{"compound": "Sc2Zr6In", "space_group": "P3m1", "method": "DFT (r2SCAN)", "calculated E_gap [eV]": 0.00}
{"compound": "HfCo₃B₂", "space_group": "No. 166", "method": "DFT (PBE)", "heat of formation [eV per atom]": -0.59}
{"compound": "W₂RuB₂", "space_group": "No. 71", "method": "DFT (r2SCAN)", "calculated density [g/cm³]": 14.62, "cohesive energy [eV per atom]": 7.23, "DOS at the Fermi level [per eV per atom]": 0.38}
{"compound": "LiBaVO₄", "space_group": "No. 173", "method": "r2SCAN+rVV10", "magnetic moment [Bohr magnetons per atom]": 0.00}
{"compound": "MnFeGaO₄", "space_group": "No. 74", "expt.": "MnFeGaO4 (spinel, Fd-3m): saturation moment per atom = 0.119 μB (quenched)", "method": "r2SCAN+U", "max. atomic moment [μB]": 3.99, "μ_0M_s [T]": 0.00, "energy of the lowest non-ferromagnetic order relative to the ferromagnetic state [meV per magnetic atom]": -120}
{"compound": "TiNbMo", "space_group": "No. 164", "method": "DFT (PBE)", "calculated E_gap [eV]": 0.00}
{"compound": "Hg₂NiWO₆", "space_group": "No. 149", "method": "r2SCAN+U", "remark": "the magnetic order is undecided", "max. atomic moment [μB]": 1.68, "μ_0M_s [T]": 0.08, "energy of the lowest non-ferromagnetic order relative to the ferromagnetic state [meV per magnetic atom]": 0.0}
{"compound": "TlLuWO₆", "space_group": "No. 7", "method": "hybrid DFT (HSE06)", "calculated E_gap [eV]": 2.67}
{"compound": "BaCuScS₃", "space_group": "No. 63", "method": "DFT (r2SCAN)", "heat of formation [eV per atom]": -1.89}
{"compound": "Ta9Si4B", "space_group": "Fmmm", "method": "DFT (r2SCAN)", "calculated density [g/cm³]": 13.49, "cohesive energy [eV per atom]": 7.53, "DOS at the Fermi level [per eV per atom]": 0.313}
{"compound": "Ba₂Fe₃O₇", "space_group": "No. 160", "method": "r2SCAN+U", "V/N [A^3/atom]": 18.7}
{"compound": "Cr₃MnB₂", "space_group": "No. 43", "method": "DFT (r2SCAN)", "magnetic moment [Bohr magnetons per atom]": 0.23}
{"compound": "Li2MgMnF6", "space_group": "R3", "method": "r2SCAN+U", "G-modulus [GPa]": 38.7, "Young's modulus E [GPa]": 99}
{"compound": "LiGd₄Zn", "space_group": "No. 123", "method": "DFT (PBE)", "V/N [A^3/atom]": 27.9}
{"compound": "CsPaSe₃", "space_group": "No. 194", "method": "r2SCAN+rVV10", "V/N [A^3/atom]": 35.7}
{"compound": "Cd₃AsI₃", "space_group": "No. 156", "method": "r2SCAN+rVV10", "V/N [A^3/atom]": 34.5}
{"compound": "KNiCrF6", "space_group": "P4/nmm", "method": "DFT (PBE)", "magnetic moment [Bohr magnetons per atom]": 0.56}
{"compound": "PmMg₉Cd₆Bi₁₁", "space_group": "No. 1", "method": "DFT (r2SCAN)", "V/N [A^3/atom]": 31.7}
{"compound": "CsTcH₈", "space_group": "No. 12", "method": "DFT (r2SCAN)", "calculated E_gap [eV]": 2.58}
{"compound": "MgCN₂", "space_group": "No. 194", "method": "DFT (r2SCAN)", "magnetic moment [Bohr magnetons per atom]": 0.00}
{"compound": "NiMn₂F₆", "space_group": "No. 162", "method": "DFT (r2SCAN)", "V/N [A^3/atom]": 11.9}
{"compound": "hexagonal Mg2Ni", "space_group": "P6222", "system": "no spin", "expt.": "Mg2Ni (P6222): volume = 17.25 Å³/atom (diffraction)", "method": "DFT (r2SCAN)", "V/N [A^3/atom]": 16.7}
{"compound": "ZnB₂O₄", "space_group": "No. 82", "expt.": "ZnB2O4 (phase not stated): density = 4.2 g/cm³ (single crystal)", "method": "DFT (PBE)", "calculated density [g/cm³]": 4.19, "cohesive energy [eV per atom]": 5.83}
{"compound": "CaZr2F10", "space_group": "C2/m", "method": "PBE0", "calculated E_gap [eV]": 9.73}